First-principles data

GaAl₆N₃P₄ [R3m] by PBEsol → cell volume per atom 15.9 Å³/atom
ScZrP₂ [C2/m] by MACE-MPA-0 (machine-learned potential) → cell volume per atom 18.3 Å³/atom
AgInSe₂ [R-3m], +0.75% uniaxial strain along [1-100] by PBEsol → cell volume per atom 21.7 Å³/atom [experiment: unstrained AgInSe2 (I-42d): volume 27.27 Å³/atom (diffraction)]
Ba2ZnSeO6 [Fm-3m], +1.2% biaxial strain in the (001) plane by HSE06 → cell volume per atom 12.7 Å³/atom
YCuAg [C2/m] by r²SCAN → cell volume per atom 19.6 Å³/atom
GaSb by r2SCAN+D3(BJ) → cell volume per atom 28.4 Å³/atom
Mg3ZnS4 [Cmmm] by r2SCAN-L → cell volume per atom 17.0 Å³/atom
MgZn₂P₂ [P-3m1] by PBEsol → cell volume per atom 17.0 Å³/atom
rhombohedral Al4C3 [R-3m], -1.5% biaxial strain in the (11-20) plane by r²SCAN → cell volume per atom 11.2 Å³/atom [experiment: unstrained Al4C3 (R-3m): volume 11.42 Å³/atom (diffraction)]
LiRbK₂OI₂ [I4mm] by LDA → cell volume per atom 30.3 Å³/atom
α′-Ag3In [Pm-3m] by LDA → cell volume per atom 17.3 Å³/atom [experiment: volume 17.79 Å³/atom (diffraction)]
BaCaF₂ [R-3m], +0.8% uniaxial strain along [11-20] by PBEsol → cell volume per atom 25.6 Å³/atom